When YSc2InN4 (I4/mmm) is calculated with PBEsol (remark: doubtful), the directional harmonic mean hole mass ⟨1/mh*⟩⁻¹ is 0.423 m0.
We ran PBEsol on FeCoPt2 (Cmmm) and found that its heat of formation is -0.13 eV atom⁻¹.
When In3GaN4 (#8) (biaxially strained by +1.2% in the (001) plane) is calculated with HSE06, the calculated smallest valence-to-conduction band gap at the same k-point is 0.827 eV.
We ran vdW-DF-cx on a sheet of WMoS4 and found that its electron affinity χ is 4.04 eV.
When InGa3Se4 (#156) is calculated with SevenNet-l3i5+D3(BJ) (machine-learned potential), the heat of formation is -0.52 eV atom⁻¹.
When CaZn2N2 (P-3m1) (on the lattice of SrZn2N2) is calculated with LDA, the calculated VBM–CBM gap is 0.25 eV. Experiment gives unstrained CaZn2N2 (crystalline CaZn2N2, P-3m1) a band gap of 1.9 eV (powder, 300 K, optical absorption).
We ran PBE on C54 TiSi2 and found that its average volume per atom is 14.2 Å^3/atom. Experiment gives it a volume of 14.14 Å³/atom (diffraction).
When CsTiOSe (Pmm2) is calculated with LDA, the average volume per atom is 24.9 Å^3/atom.
When La2ScIn9 (#164) is calculated with PBE, the density of states N(E) averaged over approximately EF ± 0.4 eV is 0.482 states/eV per atom.
When Ru is calculated with PBEsol, the density of states N(E) averaged over approximately EF ± 0.2 eV is 0.791 states/eV per atom and the m.p. is 2687 K. Measurements on it find a melting point of 2607 K (CRC Handbook value).
When B2Al2N3P (#6) is calculated with MS2, the directional harmonic mean hole mass ⟨1/mh*⟩⁻¹ is 0.419 m0.
When Sr2ZrTiO6 (#225) is calculated with PBEsol+U, the average volume per atom is 13.0 Å^3/atom.
We ran HSE06+D3(BJ) on Mg3HgSe4 (Pm) (on the lattice of Cd3HgSe4) and found that its calculated smallest valence-to-conduction band gap at the same k-point is 1.992 eV.
We ran PW91 on Al2NP (#156) (+2.4% uniaxial deformation along [1-100]) (remark: doubtful: the k-mesh, or the interpolation on it, may be too coarse) and found that its frequency of the lowest Γ-point optical mode (negative values denote imaginary frequencies) is 147.1 1/cm.
We ran MACE-MPA-0 (machine-learned potential) on RuNi2Cu (R3m) and found that its Hill-averaged shear modulus GH is 89.96 GPa, its VRH Young's modulus is 235.5 GPa, its elastic constant C11 is 364.1 GPa, its elastic constant C12 is 161.2 GPa, its elastic constant C13 is 121.6 GPa and its elastic constant C33 is 323.2 GPa.
When ZnFe2Se4 (#227) (AFM, alternating (001) planes) is calculated with PBEsol, the magnetization M is 0.03 μB per atom.
When A15 Mo3Pt (#223) (-0.8% uniaxial deformation along [111]) is calculated with EAM (force field), the average volume per atom is 16.0 Å^3/atom. Experimentally, unstrained Mo3Pt (Pm-3n) has a volume of 15.50 Å³/atom (diffraction).
When Ba2NiSeO6 (#225) is calculated with PBE+U, the average volume per atom is 12.9 Å^3/atom.
When tetragonal PbTiO3 (#99) (+1.5% strain along [110], no Poisson relaxation) is calculated with PET-OMat-S+D3(BJ) (machine-learned potential) (remark: doubtful: it relaxed to a cell whose proportions differ from the given one's by over 8%), the E_strained − E_unstrained is 2.338 meV per atom and the uniaxial tensile stress (negative in compression) is 3.729 GPa.
When MgAl2ZrO6 (#155) (at 6 GPa) is calculated with PET-OMat-S (machine-learned potential), the average volume per atom is 9.4 Å^3/atom.
We ran PET-OMat-S (machine-learned potential) on Fe4Ni (#139) and found that its heat of formation is 0.04 eV atom⁻¹.
We ran HSE06@PBE on Mg2CdSnO4 (#6) (at 4 GPa) (remark: doubtful: the cells may differ in a second way, such as a distortion that only some of them made, so their differences needn't come from the stated change) and found that its calculated VBM–CBM gap is 1.65 eV.
We ran PBEsol on Ga4Al3P7 (Cm) (on the lattice of Ga4Al3As7) and found that its electron effective mass is 0.09 m0.
When In5GaAs5Sb (P3m1) is calculated with r2SCAN, the calculated VBM–CBM gap is 0.00 eV.